Calculated properties

vdW-DF-cx run on barium silver tin sulfide (BaAg2SnS4) (space group I222) finished: energy of formation = -0.81 eV per atom
HLE17 run on RbAg2SbS4 (space group P3221), r2SCAN+rVV10 optimized structure finished: theoretical least direct gap = 1.28 eV
r2SCAN with independent particles and G0W0's gap, at long wavelengths run on potassium tantalum oxide (KTaO3) (space group Pm-3m), r²SCAN-relaxed geometry finished: refractive index = 2.08, birefringence = 0.000 [measured: refractive index 2.24 (cubic, single crystal, at 623 nm)]
r2SCAN0 run on potassium copper niobium sulfide (K2CuNbS4) (space group Fddd), r2SCAN+rVV10 optimized structure finished: theoretical least direct gap = 4.09 eV
BEEF-vdW, with its ensemble's spread run on AuI (space group P42/ncm) finished: energy of formation = -0.12 eV per atom [measured: formation enthalpy 0 eV/atom (298 K)]
PBE+U run on spessartine (Mn3Al2Si3O12) finished: bulk modulus = 158 GPa [measured: bulk modulus 178.8 GPa (spessartite, garnet, single crystal, 298 K, adiabatic, 95 mol% spessartite)]
BLYP run on C40 VSi2 finished: spin moment of V = 0.00 μB
optB86b-vdW run on C15 ZrFe2 (space group Fd-3m) finished: net moment = 1.00 μB per atom [measured: saturation moment per atom 1.03 μB (MgCu2 type)]
HSE06+D3 run on α-Bi2O2(SeO3) (space group Aem2) finished: lattice constant a = 11.319 Å, lattice constant b = 16.158 Å, lattice constant c = 5.437 Å [measured: a = 11.425, b = 16.244, c = 5.487 Å (293 K, diffraction, on the paper's own axes)]
PBE0 run on sursassite (Mn2Al3Si3O11(OH)3) finished: theoretical least direct gap = 5.94 eV
revTPSS run on spinel Ag2MoO4 finished: volume = 14.3 Å³ per atom [measured: volume 14.45 Å³/atom (298 K, diffraction)]
PBE+U run on Pb2V2O5(SeO3)2 (space group P-1) finished: theoretical least direct gap = 2.60 eV
DFT-PBEsol run on strontium cadmium antimonide (SrCd2Sb2) (space group P-3m1) finished: lattice constant a = 4.701 Å, lattice constant c = 7.734 Å [measured: a = 4.709, c = 7.822 Å (diffraction)]
r2SCAN0 run on beryllium carbide (Be2C) (space group Fm-3m) finished: bulk modulus = 215 GPa
r2SCAN+rVV10 run on Sr3Cu2Sc2O5S2 (space group I4/mmm) finished: volume = 15.1 Å³ per atom [measured: volume 15.42 Å³/atom (diffraction)]
revTPSS run on rubidium copper vanadium sulfide (Rb2CuVS4) (space group Fddd) finished: energy of formation = -1.03 eV per atom
OFR2 run on Mg2GeSe4 (space group Pnma) finished: lattice constant a = 13.368 Å, lattice constant b = 7.774 Å, lattice constant c = 6.289 Å
DFT-HSE06 run on cubic perovskite KZnF3 finished: energy of formation = -2.71 eV per atom
SCAN run on NaGe3P3 (space group Pmc21) finished: volume = 22.6 Å³ per atom [measured: volume 22.51 Å³/atom (93 K, diffraction)]
DFT (LDA) run on delafossite AgInO2 (space group R-3m) finished: theoretical least direct gap = 1.15 eV [measured: smallest direct gap 3.0 eV (3-layer polytype, powder, diffuse reflectance)]
RPBE run on B33 ZrNi finished: volume = 17.2 Å³ per atom [measured: volume 16.65 Å³/atom (diffraction)]
AM05 run on γ-Ge3N4 finished: energy of formation = -0.03 eV per atom [measured: Ge3N4 (phase not stated): formation enthalpy -61.9 kJ/mol, or -0.0917 eV/atom (298 K)]
DFT-PBEsol run on akimotoite (MgSiO3) finished: lattice constant a = 4.746 Å, lattice constant c = 13.592 Å [measured: a = 4.746, c = 13.511 Å (akimotoite (ilmenite type), 298 K, X-ray diffraction)]
r2SCANh run on calcium fluoride (CaF2) (space group Fm-3m) finished: Debye temperature = 522 K [measured: Debye temperature 474 K (fluorite, calorimetric)]